monoclinic NiP2 (C2/c): calculated and measured properties

### Band gap
| source | value | notes |
|---|---|---|
| CAM-B3LYP | 3.66 eV | calculated |
| r2SCAN with spin-orbit coupling, on the r2SCAN structure | 0.48 eV | calculated |
| DFT-PBE | 0.34 eV | calculated |
| DFT-PBEsol | 0.23 eV | calculated |
| PBE0 | 1.79 eV | calculated |
| WC | 0.25 eV | calculated |
| r2SCAN0 | 1.98 eV | calculated |
| HSEsol | 1.09 eV | calculated |
| an optimally tuned hybrid, on the r2SCAN structure | 0.75 eV | calculated |
| mBJ | 0.53 eV | calculated |
| DFT-HSE06 | 1.21 eV | calculated |
| DFT (LDA) | 0.24 eV | calculated |
| DFT-r2SCAN | 0.50 eV | calculated |
| TPSS | 0.36 eV | calculated |
| expt. | 0.73 eV | optical gap, 298 K |
| expt. | 0.5 eV | monoclinic, polycrystal, thermal gap, extrapolated to 0 K, resistivity versus temperature |

### Volume
| source | value | notes |
|---|---|---|
| r2SCAN-L | 14.9 Å³/atom | calculated |
| SevenNet-l3i5 (machine-learned potential) | 14.81 Å³/atom | calculated |
| DFT-HSE06 | 14.67 Å³/atom | calculated |
| DFT-PBE | 14.91 Å³/atom | calculated |
| PET-OMAD-S (machine-learned potential) | 14.35 Å³/atom | calculated |
| r2SCAN+D4 | 14.47 Å³/atom | calculated |
| PBE0 | 14.67 Å³/atom | calculated |
| DFT-r2SCAN | 14.69 Å³/atom | calculated |
| rev-vdW-DF2 | 14.68 Å³/atom | calculated |
| DFT-PBEsol | 14.21 Å³/atom | calculated |
| optB86b-vdW | 14.63 Å³/atom | calculated |
| MACE-MPA-0 (machine-learned potential) | 14.74 Å³/atom | calculated |
| DFT (LDA) | 13.9 Å³/atom | calculated |
| vdW-DF-cx | 14.36 Å³/atom | calculated |
| expt. | 14.50 Å³/atom | diffraction |
| expt. | 14.59 Å³/atom | diffraction |